Within DFT-PBEsol, Pb2TiZrO6 (space group P4/mmm, No. 123) (at the lattice parameters of Pb2HfZrO6) is found to have a computed smallest valence-to-conduction band gap at the same k-point of 1.676 eV. Within r2SCAN+rVV10, cubic perovskite CdTiO3 is found to have a computed smallest valence-to-conduction band gap at the same k-point of 1.164 eV. Measurements on CdTiO3 (Pnma) find a band gap of 2.8 eV (powder, diffuse reflectance). SnWO5 (space group Pm) was studied in HSE06@PBE, where its computed smallest valence-to-conduction band gap at the same k-point equals 2.646 eV. Al3GaAs4 (space group P-43m) (+1.5% biaxial strain in the (111) plane) was studied in GW (G₀W₀@PBE), where its computed smallest valence-to-conduction band gap at the same k-point equals 1.639 eV. Experimentally, unstrained Ga0.25Al0.75As (alloy, F-43m) has a smallest direct gap of 2.42 eV (300 K, Schottky barrier photoresponse). YSi2TaO8 (space group I-4m2, No. 119) (shear strain of +1.5% between the [001] and [110] directions) was studied in DFT-PBEsol, where its computed smallest valence-to-conduction band gap at the same k-point equals 3.623 eV. Within DFT (LDA), FeNiSi2 (space group Pmn2_1, No. 31) (-4.5% equibiaxial strain in (001)) is found to have a computed smallest valence-to-conduction band gap at the same k-point of 0.194 eV. Within hybrid DFT (HSE06), Al4SbAs3 (space group P-43m, No. 215) (-3% [001] uniaxial strain) is found to have a computed smallest valence-to-conduction band gap at the same k-point of 1.271 eV. Within vdW-DF-cx, LuScSi2O7 (space group C2, No. 5) (+3% equibiaxial strain in (001), other strain components zero) is found to have a computed smallest valence-to-conduction band gap at the same k-point of 4.474 eV.